DFT results

Task: estimate the HSE03 result for Bi$_2$O$_2$Te (#139).
Answer: calculated band gap 0.16 eV

Task: estimate the DFT (r2SCAN) result for Na$_2$S$_2$O$_5$ (#11).
Answer: volume 13.8 Å³/atom
As measured, Na2S2O5 (P21/c) has a volume of 14.71 Å³/atom (153 K, diffraction).

Task: estimate the DFT-PBEsol result for CdBe$_2$S$_2$Se (#21).
Answer: hole mass (harmonic mean over directions) 0.483 m_e, shear modulus (Hill average) 43.23 GPa, Young's modulus (Hill average) 111.1 GPa, Poisson's ratio (Hill average) 0.284 and longitudinal speed of sound in a polycrystal 5.610 km/s

Task: estimate the DFT (r2SCAN) result for Ti$_4$RhIn (#123).
Answer: volume 16.9 Å³/atom

Q: What does r2SCAN+D3(BJ)+SOC give for Bi$_2$OS$_2$ (#129)?
A: The volume is 21.7 Å³/atom.

Task: estimate the PET-OMat-S (machine-learned potential) result for SnGe4 (Imma) (+2.4% biaxial strain in the (100) plane, other dimensions held).
Answer: lowest optical phonon at the zone centre (negative if imaginary) 46.56 cm⁻¹

Task: estimate the hybrid DFT (HSE06) result for ZnIn$_4$N$_4$S (#160) (ε$_{biax}$ = +2% in the (0001) plane, all other strains zero).
Answer: calculated band gap 0.34 eV

Q: What does DFT-PBEsol give for RhSn (P63/mmc) (remark: without LO-TO splitting)?
A: The highest zone-center phonon frequency is 209 cm-1.

Q: What does DFT (r2SCAN) give for Ba$_3$SrBe$_2$As$_4$ (#8)?
A: The density of states within about 0.4 eV of the Fermi level is 0.086 states/eV per atom, the highest zone-centre vibration of the computed cell is 517.3 cm⁻¹ and the energy of mixing from Sr2BeAs2 and Ba2BeAs2 in the Cmc21 structure is 8.659 meV/atom.

Q: What does DFT (LDA) give for CrIr$_3$ (#221)?
A: The net magnetic moment is 0.27 μB/atom.

Task: estimate the AM05 result for Lu$_4$SnN$_2$S (#187) (cell parameters taken from Sc$_4$SnN$_2$S).
Answer: density of states within about 0.2 eV of the Fermi level 0.245 states/eV per atom

Task: estimate the SevenNet-0 (machine-learned potential) result for PbTiO$_3$ (#74).
Answer: volume 13.8 Å³/atom
Experiment gives PbTiO3 (P4mm) a volume of 12.68 Å³/atom (298 K, diffraction).